Calculated properties

Measurements on bulk SrRu2O6 (P-31m) find a band gap of 0.4 eV (single crystal, 10 K, Ru L3 RIXS). When the (11-20) surface plane of trigonal SrRu₂O₆ (space group No. 162) (d_slab = 7.9 Å) is calculated with HSE, the calculated band gap is 0.00 eV.
We ran GGA-PBEsol on the (100) surface plane of monoclinic AuSnAs (space group No. 5) (d_slab = 16.7 Å) and found that its E_vac − EF is 4.88 eV.
When neutral V_Cs in cubic Cs₂KRhCl₆ (space group No. 225) (40-atom cell, chemical potentials of the pure elements) is calculated with r²SCAN, the E_form is 5.14 eV.
We ran optB88-vdW on neutral V_C (next to 6 W) in trigonal NbWAlC (space group No. 164) (supercell size: 32 atoms) and found that its density of states within about 0.4 eV of the Fermi energy is 0.371 states/eV per atom.
We ran GGA-PBEsol on Sc_Ba (site 2 of 2) in orthorhombic barium titanate (space group No. 20) (1 in every 6 substituted) and found that its substitution energy E_sub is 0.81 eV.
When the (100) surface plane of orthorhombic SrMgGe (space group No. 62) (d_slab = 11.6 Å) is calculated with optPBE-vdW, the calculated band gap is 0.00 eV.
When the (100) surface of W6Mo (space group I4/mmm) (4.7 Å film) is calculated with r²SCAN, the calculated band gap is 0.00 eV.
We ran GGA-PBEsol on FePt4Pd4 (space group I4/mmm) and found that its lowest Γ-point phonon frequency excluding acoustic modes (imaginary reported as negative) is 96.14 1/cm.
When the (100) surface plane of tetragonal HfPtPd₂ (space group No. 139) (d_slab = 9.9 Å) is calculated with r2SCAN+D3(BJ), the specific surface energy is 2.57 J m-2.
We ran HSE on the (110) surface plane of cubic IrRhIn₂ (space group No. 225) (d_slab = 11.3 Å) and found that its calculated band gap is 0.00 eV.
When a sheet of rhombohedral Ge₂O₃ (space group No. 148) (number of layers: 2) is calculated with DFT-LDA, the calculated minimum direct band gap is 3.462 eV.
When tetragonal Pt₄NiPd₃Ge₄ (space group No. 121) is calculated with GGA-PBEsol, the atomic volume is 14.8 Å³/atom.
When the (001) surface plane of monoclinic IrAsTe (space group No. 14) (d_slab = 9.3 Å) is calculated with GGA-PBEsol, the ionization potential is 4.70 eV.
We ran SCAN on Sn_V in cubic CsVCl₆ (space group No. 216) (1 in every 4 substituted) (remark: doubtful: it includes the strain energy of another functional's geometry) and found that its substitution energy E_sub is 2.08 eV.
We ran r2SCAN+D3(BJ) on Cu_Ag in orthorhombic AgS₂ (space group No. 69) (1 in every 10 substituted) and found that its substitution energy E_sub is -0.18 eV.
We ran HSE on trigonal MgCdHgS₃ (space group No. 156) and found that its calculated maximum bandgap in the neighbourhood of the Fermi energy is 1.697 eV and its calculated HOMO-LUMO gap is 1.697 eV.
We ran HSE06+D3(BJ) on a sheet of monoclinic Pt₃Se₄Te₂ (space group No. 8) (number of layers: 2) (remark: doubtful) and found that its electron affinity is 3.97 eV.
When a (110) film of CaSc₄Pd₅ (with a thickness of about 9 Å, orientation given in the ordered crystal's own axes) is calculated with HSE, the density of states within about 0.2 eV of the Fermi energy is 0.481 states/eV per atom.
We ran SevenNet-0 (machine-learned potential) on NbCoPb (space group F-43m) and found that its Hill shear modulus is 26.31 GPa, its Hill-averaged Young's modulus is 74.48 GPa, its C11 is 224.9 GPa, its C12 is 107.3 GPa, its C44 is 14.31 GPa and its ν (Hill average) is 0.415.
When Fe_Mn in tetragonal TaNbMoMn (space group No. 99) (1 in every 8 substituted) is calculated with HSE, the density of states within about 0.4 eV of the Fermi energy is 0.539 states/eV per atom.
We ran r2SCAN+D4 on a neutral P-on-S antisite in a sheet of Ag2CdP2S6 (33-atom cell) (remark: doubtful) and found that its electron affinity is 5.46 eV.
We ran r²SCAN on tetragonal La₄YIn₅ (space group No. 123) and found that its unit-cell parameter a is 3.864 Å, its c is 20.11 Å, its density ρ is 6.740 g/cc, its average nearest-neighbor distance is 3.370 Å and its shortest interatomic distance is 3.249 Å.
We ran SevenNet-l3i5 (machine-learned potential) on rhombohedral Rh₂Ni₃ (space group No. 166) and found that its atomic volume is 12.4 Å³/atom.
When a sheet of orthorhombic Ge₂SeTe (space group No. 26) (number of layers: 3) is calculated with r2SCAN+rVV10 (remark: doubtful: the cells may differ in a second way, such as a distortion that only some of them made, so their differences needn't come from the stated change), the ionization potential is 4.07 eV.